When ilmenite-type ZnSnO₃ (uniaxial strain ε = +2.4% along [0001]) is calculated with HISS, the calculated E_gap is 4.65 eV. When unstrained ZnSnO3 (R-3) is measured, the band gap is 3.7 eV (powder, optical absorption). When 1T-PtS2 (P-3m1) (+1.12% shear strain between [1-100] and [0001]) is calculated with M05-2X, the calculated E_gap is 3.18 eV. In the lab, unstrained PtS2 (P-3m1) shows a band gap of 0.95 eV. We ran r²SCAN+D3(BJ) on tetragonal Ti₂GeAsTe₂ (P4̄m2, tetragonal) and found that its calculated E_gap is 0.00 eV. When tetragonal intermetallic NiCuSn (I4/mmm, tetragonal) (in the unit cell of AgCuSn) is calculated with GGA-PBEsol, the calculated E_gap is 0.00 eV. When orthorhombic lanthanum niobium oxide (LaNbO₄) (Cmc2₁, orthorhombic) is calculated with DD-r²SCANH, the calculated E_gap is 5.06 eV. Experimentally, LaNbO4 (monoclinic fergusonite, C2/c) has a band gap of 4.35 eV (powder, UV-vis diffuse reflectance). We ran HISS on tetragonal intermetallic TaVCu₆Zn₄ (I4/mmm, tetragonal) (applied [110]–[001] shear of +2.4%) (remark: doubtful: it relaxed to a cell whose proportions differ from the given one's by over 8%) and found that its calculated E_gap is 0.00 eV. We ran r²SCAN0 on cubic barium zirconium titanium oxide (Ba₂ZrTiO₆) (Fm3̄m, cubic) and found that its calculated E_gap is 4.95 eV. As measured, Ba2ZrTiO6 (alloy, Pm-3m) has a band gap of 3.3 eV (diffuse reflectance). When ScTiPtGa (P4mm) is calculated with LDA, the calculated E_gap is 0.00 eV. We ran PBEsol+DMFT on orthorhombic Ti₂SiGe₃ (Amm2, orthorhombic) and found that its calculated E_gap is 0.00 eV. We ran HSE03 on graphite (C) (P63/mmc) (+2.4% shear strain between [11-20] and [0001]) and found that its calculated E_gap is 0.00 eV. Experiment gives unstrained C (graphite, P63/mmc) a band gap of 0.0 eV (0 K). When MgCdTe2 (Pmc21) is calculated with HSE, the calculated E_gap is 2.38 eV. When NiZrF6 (R-3m) (on the lattice of PdZrF6) is calculated with HSE, the calculated E_gap is 6.29 eV. When D019 Fe₃Ga ((101̄0)-plane biaxial strain: -0.8%) is calculated with GGA-PBEsol, the calculated E_gap is 0.00 eV. We ran GGA-PBEsol on cubic iron germanide (Fe₃Ge) (Pm3̄m, cubic) (uniaxial strain ε = -1% along [111]) and found that its calculated E_gap is 0.00 eV. When trigonal Hf₃C₂N (P3̄m1, trigonal) is calculated with HSE12s+SOC, the calculated E_gap is 0.00 eV. When tetragonal intermetallic TiPd (P4/nmm, tetragonal) is calculated with r²SCAN+SOC, the calculated E_gap is 0.00 eV. When Ba2Nb2O7 (C2/m) (+1.5% uniaxial strain along [010]) is calculated with HSE, the calculated E_gap is 5.79 eV. We ran ωB97X on rhombohedral As₂S₂Se (R3̄m, rhombohedral) (in the unit cell of Sb₂S₂Se) and found that its calculated E_gap is 5.40 eV. In experiments on unstrained As2S2Se (amorphous), the optical gap is 1.79 eV (298 K, glass; edge at 15% transmission, 0.178 cm thick (absorption about 8 cm-1), optical transmission). We ran HSE on hexagonal zinc silicide (Zn₃Si) (P6₃/mmc, hexagonal) and found that its calculated E_gap is 0.00 eV. When tetragonal intermetallic MgScZr (I4mm, tetragonal) is calculated with GGA-PBEsol, the calculated E_gap is 0.00 eV. When tetragonal Al₃P₂Sb (I4̄m2, tetragonal) (uniaxial strain ε = -1% along [001]) is calculated with SCAN0, the calculated E_gap is 2.47 eV. We ran TASK on MgZnS2 (P3m1) (+3% uniaxial strain along [1-100], other dimensions held) and found that its calculated E_gap is 3.96 eV. We ran HSE on tetragonal intermetallic ZrHfRu₂ (P4/mmm, tetragonal) and found that its calculated E_gap is 0.00 eV. We ran HSE on orthorhombic LaYO3 (Pnma) and found that its calculated E_gap is 6.30 eV.